SiO2 (silicon dioxide) in No. 1, As-for-O substitution (As_O) (site 3 of 8), 1/16 substitution | PBE | lattice parameter along the a axis 4.885 angstrom | unit cell dimension b 7.323 angstrom | c 7.212 angstrom | avg. dopant–NN distance (2 neighbors) 2.310 angstrom | per-atom volume change ΔV/V0 2.317 %
Al4Ni3Pt in No. 123 | PBEsol | mean atomic volume 12.4 A^3/atom
ilmenite-type LiNbO3 in R-3, F substituting for O, 1 in 24 | PBE | net spin magnetization integrated over the cell 1 Bohr magnetons | maximum local spin moment 0.356 Bohr magnetons
MnK6Cl8 in No. 225 | PBEsol | magnetic moment 0.33 μ_B/atom
SnSb2Te4 in No. 166 | LDA | mean atomic volume 31.2 A^3/atom [observed: volume 31.94 Å³/atom (diffraction)]
ZrTiO4 (zirconium titanate) in No. 11, (010) surface, d_slab = 7.7 Å | PBEsol | theoretical energy band gap 3.78 eV [observed: bulk ZrTiO4 (alloy, Pbcn): band gap 3.65 eV (diffuse reflectance at room temperature)]
Li in Im-3m, (110) surface, 9.7 Å film | PET-MAD-S 1.6 (machine-learned potential) | specific surface energy 0.49 J/m²
α-molybdenum ditelluride, atomically thin sheet, 1-layer slab | HSE03 | VBM depth below vacuum 5.10 eV [observed: MoTe2 (P63/mmc): ionisation energy 4.9 eV ((0001) face, photoemission)]